First-principles data

compound & symmetry & case & observed & theory & remark & result \\
\hline
antifluorite sodium selenide & - & - & formation enthalpy -342 kJ/mol, or -1.18 eV/atom (298 K, thermochemical tables) & PBE+D3 & - & ΔE_f -1.1 eV per atom \\
Na2MoO4 & Fd-3m & - & optical gap 4.57 eV (absorption edge from [F(R)hv]^2 plot, UV-Vis diffuse reflectance) & HSE06 & - & calculated smallest valence-to-conduction band separation at the same k-point 6.16 eV \\
CsHoZnTe3 & Cmcm, orthorhombic & - & - & BLYP & - & ΔE_f -1.2 eV per atom \\
CuAl2-type Zr2Ni & - & - & formation enthalpy -112 kJ/mol (powder, calorimetry) & B3LYP & - & ΔE_f -0.3 eV per atom \\
TaNi3 & P21/m & - & - & HSE06 & - & Ni spin moment 0.00 Bohr magnetons \\
V2CAs MAX phase & - & - & - & BLYP & - & volume per atom 12 Å3/atom \\
InSb2S4Cl & C2/m, monoclinic & - & band gap 1.8 eV (UV-vis diffuse reflectance) & HSE06 & - & calculated band gap 2.3 eV \\
CsCl-type CsBr & Pm-3m & - & shear modulus 9 GPa (polycrystal, 260 K, Hill average computed from single-crystal elastic constants), Young's modulus 22 GPa, Poisson's ratio 0.257 (polycrystal, 300 K, Hill average computed from single-crystal elastic constants), C11 30.63 GPa (CsCl type, single crystal, 298 K), C12 8.07 GPa (CsCl type, single crystal, 298 K) & PBE+D3 & - & G_iso 8.76 GPa; isotropic Young's modulus 21.9 GPa; Poisson coefficient ν in the isotropic approximation 0.251; C11 29.5 GPa; C12 7.2 GPa; C13 7.2 GPa \\
potassium tantalate (KTaO3) & Pm-3m, cubic & - & bulk modulus 230 GPa & vdW-DF-cx & - & incompressibility 201 GPa \\
molybdenum pentafluoride (MoF5) & C2/m, monoclinic & - & formation enthalpy -1385 kJ/mol & revPBE & it relaxed far from the starting structure & ΔE_f -2.4 eV per atom \\
BaIn2O4 & P21/c, monoclinic & - & - & optB88-vdW & - & ΔE_f -2.1 eV per atom \\
rock-salt CaTe & Fm-3m & - & bulk modulus 42 GPa (rock-salt) & optB88-vdW & - & incompressibility 40 GPa \\
CeB6 & Pm-3m & - & ordered moment 0.7 μB (CaB6 type, for Ce, 1.3 K) & vdW-DF3-opt2 & - & Ce spin moment 0.68 Bohr magnetons \\
TeI4 & I41/amd & on the r2SCAN+rVV10 structure & - & r2SCAN0 & - & calculated smallest valence-to-conduction band separation at the same k-point 3.00 eV \\
orthorhombic LaScO3 & Pnma & - & a = 5.791, b = 8.095, c = 5.68 Å (diffraction, on the paper's own axes) & HSE06 & - & a-axis length 5.786 Å; b 8.079 Å; lattice parameter c 5.654 Å \\
iridarsenite (IrAs2) & P21/c & - & volume 17.34 Å³/atom (diffraction) & HSE06 & - & volume per atom 17 Å3/atom \\